Calculations on Er on V's site in V2O5 in Cc (site 4a at 0 0.13 0) with r2SCAN with HSE06 band edges (remark: 4f levels left out) yield a charge-state transition level (4+/3+) referenced to the VBM of 0.81 eV and a charge-state transition level (4+/3+) under the CBM of 2.16 eV.
With r²SCAN, we obtain for the Mössbauer hyperfine parameters of 189Os in orthorhombic Pa4OsRh3 in Pmm2 a quadrupole coupling eQV_zz at the Os site of -20.23 mm/s, a main component V_zz of the EFG tensor at Os of -28.4 ×10²¹ V/m² and a η of the EFG at Os of 0.60.
With r2SCAN+SOC, we obtain for orthorhombic HfCrFe in Imma a magnetocrystalline anisotropy K of 2.77 MJ/m³, a MCA energy of 0.39 meV per magnetic atom, an anisotropy field B_a of 15 T, a magnetic hardness parameter of 4.08 and an upper limit of the energy product of 42 kJ/m³.
With r2SCAN+rVV10, we obtain for I41md NbAs(001) on Im-3m V(100) (remark: the work of separation and contact potential missed their lab checks) an ideal work of separation (W_sep) of 3.08 J m-2 and a contact potential across the interface of 0.61 eV.
With r²SCAN, we obtain for tetragonal V2MoPd in P4/mmm a Néel point of 225 K and a maximum magnon propagation speed of 29 km/s.
Calculations on orthorhombic CoAlF5 in Immm with r2SCAN+U yield a separation between the lowest conduction band and the next one of the same spin of 0.87 eV, a m*_DOS,h of 39 mₑ, a valence-band effective DOS at 300 K of 6.2e+21 cm⁻³ and a separation of the two highest valence bands in the VBM spin channel of 0.44 eV.
With r²SCAN, we obtain for orthorhombic ordered Mg0.5Hg0.5S in Pna2_1 a polaron effective mass m_p* (holes) of 2.6 mₑ.
Calculations on hexagonal dichromium phosphide (Cr2P) in P-62m with r2SCAN+SOC yield a magnetocrystalline anisotropy K of 0.52 MJ/m³, a MCA energy of 0.064 meV per magnetic atom, an anisotropy field B_a of 4.5 T, a magnetic hardness parameter of 2.77 and an upper limit of the energy product of 17 kJ/m³.
With r2SCAN with HSE06 band edges, we obtain for the point defect Mo_{V} in triclinic Ag2VO2(AsO4) in P-1 (remark: further charges may be stable) a classical NMP hole-capture barrier (initial charge state 0) of 0.77 eV.
Calculations on the point defect La_{Ba} in tetragonal BaPr2Sc2O7 in P4_2/mnm (at the chemical potential limit most favorable to the defect) with r2SCAN with HSE06 band edges (remark: further charges may be stable) yield an energy of defect formation with the Fermi level at the gap centre of -1.09 eV.
Calculations on Rb2HgTcCl6 in C2/m with r2SCAN+rVV10 yield a modulus of the mercury nuclear quadrupole coupling e²Qq/h of 71.5 MHz and a highest zero-field quadrupole resonance frequency of the Hg nuclei of 39.5 MHz.
Calculations on Ba5PdAu in C2/c with r²SCAN yield a main component V_zz of the EFG tensor at Au of -30.0 ×10²¹ V/m² and a η of the EFG at Au of 0.23.
Calculations on the point defect Ba_{Sr} in monoclinic Ba2SrWO6 in C2/m (at the chemical potential limit most favorable to the defect) with r2SCAN with HSE06 band edges (remark: further charges may be stable) yield a defect formation energy of the +1 charge state for E_F at the valence band edge of -0.53 eV and a defect formation energy of the 0 charge state for E_F at the valence band edge of 0.53 eV.
Calculations on Al vacancy in Ga4AlSb5 in R3m with HSE06 (remark: further charges may be stable) yield a charge-state transition level (3+/+) referenced to the VBM of 0.10 eV and a charge-state transition level (3+/+) under the CBM of 0.86 eV.
Calculations on orthorhombic AgCuPtO4 in Imma with r²SCAN yield a mean spins by Hirshfeld partitioning (Cu) of 0.36 μB.
With r2SCAN+SOC, we obtain for orthorhombic Fe6PdPt5 in Immm a m_orb(Pd) for M ∥ b of 0.008 Bohr magnetons and a μ_orb of Pd (spins ∥ c) of 0.019 Bohr magnetons.
Calculations on orthorhombic TiSe5 in Cmcm with r2SCAN+SOC (remark: The undoped crystal's own electrons and holes change the coefficient by 10 μV/K or more up to 10¹⁹ per cm³ at 300 K, up to 10¹⁹ at 600 K and up to 10²⁰ at 900 K, and the second set's often at heavier doping and lower temperature too. Those values, of which some even have their sign reversed, hang on the gap, and on giving electrons and holes the same relaxation time. r2SCAN usually makes a gap too narrow) yield a 900 K thermoelectric power (TEP) without doping of -1 uV/K.
Calculations on interstitial Mg in Mg2SiO4 in Fd-3m (in the growth that favours it most) with r2SCAN with HSE06 band edges (remark: further charges may be stable) yield an energy of defect formation with the Fermi level at the gap centre of 3.71 eV.
Calculations on the cubic HoTl(100)/tetragonal PZT 50/50 (110) [perovskite (100)] interface with r2SCAN+rVV10 with HSE06 band edges (remark: this method failed a lab check: a barrier's change between two metals on one substrate; 4f levels left out) yield a Schottky barrier to the conduction band of 0.09 eV.
With r²SCAN, we obtain for the 197Au Mössbauer spectrum of Co3Au2Ga8 in Cmmm a Mössbauer quadrupole splitting of gold of -0.59 mm/s, a main component V_zz of the EFG tensor at Au of -5.46 ×10²¹ V/m² and a η of the EFG at Au of 0.27.
Calculations on cubic lead selenide (110) on a cubic zinc sulfide (110) substrate with r2SCAN+rVV10 with HSE06 band edges (remark: this method missed its lab check) yield a CBM of the film relative to the substrate of -2.01 eV.
Calculations on orthorhombic Sr2AuSn3 in Fmmm with r²SCAN yield a main component V_zz of the EFG tensor at Au of 21.5 ×10²¹ V/m², a η of the EFG at Au of 0.03, a modulus of the gold nuclear quadrupole coupling e²Qq/h of 284 MHz and a highest zero-field quadrupole resonance frequency of the Au nuclei of 142 MHz.
With r2SCAN+U, we obtain for triclinic Cr2WF8 in P-1 a root-mean-square displacement of Cr along one axis at 298 K of 0.096 Å, a root-mean-square displacement of W along one axis at 298 K of 0.089 Å and a root-mean-square displacement of F along one axis at 298 K of 0.128 Å.
Calculations on tetragonal ScFePt6 in P4/mmm with r2SCAN+SOC yield a magnetocrystalline anisotropy K of -2.74 MJ/m³ and a MCA energy of -2.1 meV per magnetic atom.
Calculations on rhombohedral Ni2MnTi3(PO4)6 in R3 with r2SCAN+U yield an rms displacement of Ni along c at 298 K of 0.070 Å, an rms displacement of Ni perpendicular to c at 298 K of 0.087 Å, an rms displacement of Mn along c at 298 K of 0.077 Å, an rms displacement of Mn perpendicular to c at 298 K of 0.083 Å, an rms displacement of Ti along c at 298 K of 0.063 Å and an rms displacement of Ti perpendicular to c at 298 K of 0.067 Å.
Calculations on cubic LiAu3 in Pm-3m with r²SCAN yield a main component V_zz of the EFG tensor at Au of -11.1 ×10²¹ V/m², a η of the EFG at Au of 0.00, a modulus of the gold nuclear quadrupole coupling e²Qq/h of 146 MHz and a highest zero-field quadrupole resonance frequency of the Au nuclei of 73.1 MHz.
Calculations on the Mössbauer hyperfine parameters of 193Ir in orthorhombic W2NiIr in Pmmm with r²SCAN yield a Mössbauer quadrupole splitting of iridium of -1.88 mm/s, a main component V_zz of the EFG tensor at Ir of -11.0 ×10²¹ V/m² and a η of the EFG at Ir of 0.84.
With r²SCAN, we obtain for monoclinic NiPd6Pt2 in C2/m a main component V_zz of the EFG tensor at Ni of 2.56 ×10²¹ V/m², a η of the EFG at Ni of 0.27, a modulus of the nickel nuclear quadrupole coupling e²Qq/h of 10.0 MHz, a highest zero-field quadrupole resonance frequency of the Ni nuclei of 5.08 MHz, a main component V_zz of the EFG tensor at Pt of -2.78 ×10²¹ V/m² and a η of the EFG at Pt of 0.65.
Calculations on a bismuth oxyiodide/In2Se3-oct heterobilayer with r2SCAN+rVV10 with HSE06 band edges yield a CBM of the top layer relative to the bottom layer of 0.511 eV.
With r²SCAN, we obtain for monoclinic gallium metaphosphate (GaP3O9) in P2_1/c (calculated at 600 K) a lattice thermal conductivity κ_L of an individual 100 nm crystallite along the a axis of 1.5 W m-1 K-1 and a c-axis lattice thermal conductivity of a single 100 nm grain of 1.7 W m-1 K-1.
Calculations on the neutral point defect Vac_{Sn} in ε-Ag3Sn (Sn-rich) with r²SCAN (remark: ends as Ag on Sn's site, 4.2 Å from a vacancy of Ag) yield a variation of the total magnetic moment of 0.0 Bohr magnetons.
Measurements on BaCO3 (Pnma) find a thermal conductivity of 2.3 W/(m K) (polycrystal, 99% dense, 308 K, steady state). Calculations on monoclinic barium carbonate (calculated at 300 K) with r²SCAN yield a phonon thermal conductivity (κ_ph) of 2.3 W m-1 K-1, an isotope-pure lattice thermal conductivity (LTC) of 2.4 W m-1 K-1, a polycrystalline lattice thermal conductivity (100 nm grain size) of 1.9 W m-1 K-1, a lattice thermal diffusivity of 1.3 mm²/s and a mode-heat-capacity-weighted average anharmonic linewidth as a percentage of frequency of 3.2.